Calculated properties

DFT-r2SCAN predicts that MoTaC2 (space group P-3m1) (on the lattice of MoVC2) has a phonon-induced electrical resistivity parallel to the basal plane at 300 K of 26.54 μΩ cm, a phonon-limited resistivity along the c axis at 300 K of 27.19 μΩ cm, an electron-phonon coupling constant λ of 0.780 and a conduction-electron mean free path at 300 K of 3.432 nm.
DFT-r2SCAN gives AlB2-type YB2 (space group P6/mmm) (-2.4% biaxial strain in the (0001) plane) a phonon-induced electrical resistivity parallel to the basal plane at 300 K of 12.23 μΩ cm, a phonon-limited resistivity along the c axis at 300 K of 14.98 μΩ cm, an electron-phonon coupling constant λ of 0.424 and a conduction-electron mean free path at 300 K of 10.13 nm. Measurements on unstrained YB2 (P6/mmm) find a resistivity of 39 μΩ cm (single crystal, in the basal plane, 293 K) and a resistivity of 39 μΩ cm (300 K).
DFT-PBEsol predicts that NbW (space group P4/nmm, #129) (2:2 superlattice) has a phonon-induced electrical resistivity parallel to the basal plane at 300 K of 4.460 μΩ cm, a phonon-limited resistivity along the c axis at 300 K of 5.052 μΩ cm, an electron-phonon coupling constant λ of 0.259 and a conduction-electron mean free path at 300 K of 16.12 nm.
DFT-PBEsol gives Pt₂Ga₃ (space group P3̄m1, #164) a phonon-induced electrical resistivity parallel to the basal plane at 300 K of 12.93 μΩ cm, a phonon-limited resistivity along the c axis at 300 K of 26.11 μΩ cm, an electron-phonon coupling constant λ of 0.360 and a conduction-electron mean free path at 300 K of 11.67 nm.
DFT-PBEsol predicts that Pt₃Cu (space group P6̄m2, #187) has a phonon-induced electrical resistivity parallel to the basal plane at 300 K of 7.102 μΩ cm, a phonon-limited resistivity along the c axis at 300 K of 12.17 μΩ cm, an electron-phonon coupling constant λ of 0.364 and a conduction-electron mean free path at 300 K of 7.855 nm.
DFT-PBEsol gives Ru2Al3 (space group I4/mmm) (on the lattice of W2Al3) a phonon-induced electrical resistivity parallel to the basal plane at 300 K of 10.35 μΩ cm, a phonon-limited resistivity along the c axis at 300 K of 58.09 μΩ cm, an electron-phonon coupling constant λ of 0.221 and a conduction-electron mean free path at 300 K of 14.65 nm.
DFT-PBEsol gives AuCu3-type YIn3 (space group Pm-3m) (-1.5% biaxial strain in the (001) plane) a phonon-induced electrical resistivity parallel to the basal plane at 300 K of 11.48 μΩ cm, a phonon-limited resistivity along the c axis at 300 K of 13.12 μΩ cm, an electron-phonon coupling constant λ of 0.426 and a conduction-electron mean free path at 300 K of 10.38 nm. In experiments on unstrained YIn3 (Pm-3m), the resistivity is 8 μΩ cm (single crystal, 295 K, four-wire resistance).
DFT-r2SCAN gives TaTiC₂ (space group P4̄m2, #115) (using the TaSiC₂ cell parameters) a phonon-induced electrical resistivity parallel to the basal plane at 300 K of 14.76 μΩ cm, a phonon-limited resistivity along the c axis at 300 K of 16.93 μΩ cm, an electron-phonon coupling constant λ of 0.407 and a conduction-electron mean free path at 300 K of 8.656 nm.
DFT-PBEsol gives VNbCB (space group R3m, #160) (using the VNbCN cell parameters) a phonon-induced electrical resistivity parallel to the basal plane at 300 K of 27.27 μΩ cm, a phonon-limited resistivity along the c axis at 300 K of 25.39 μΩ cm, an electron-phonon coupling constant λ of 0.604 and a conduction-electron mean free path at 300 K of 4.566 nm.
DFT-PBEsol gives TiCd (space group P4/nmm, #129) a phonon-induced electrical resistivity parallel to the basal plane at 300 K of 21.10 μΩ cm, a phonon-limited resistivity along the c axis at 300 K of 25.75 μΩ cm, an electron-phonon coupling constant λ of 0.394 and a conduction-electron mean free path at 300 K of 8.477 nm.
DFT-r2SCAN predicts that Mo (molybdenum) (space group Im3̄m, #229) (+1% strain applied along the [111] axis) has a phonon-induced electrical resistivity parallel to the basal plane at 300 K of 5.426 μΩ cm, a phonon-limited resistivity along the c axis at 300 K of 5.454 μΩ cm, an electron-phonon coupling constant λ of 0.421 and a conduction-electron mean free path at 300 K of 13.16 nm. Experimentally, unstrained Mo (Im-3m) has a resistivity of 5.2 μΩ cm (293 K). Experimentally, unstrained Mo (bcc, Im-3m) has a resistivity of 5.4 μΩ cm (ideal (bulk) value) and an electron–phonon coupling constant of 0.41.
DFT-PBEsol predicts that ZrTaC₂ (space group P4/mmm, #123) has a phonon-induced electrical resistivity parallel to the basal plane at 300 K of 18.24 μΩ cm, a phonon-limited resistivity along the c axis at 300 K of 13.99 μΩ cm, an electron-phonon coupling constant λ of 0.578 and a conduction-electron mean free path at 300 K of 6.443 nm.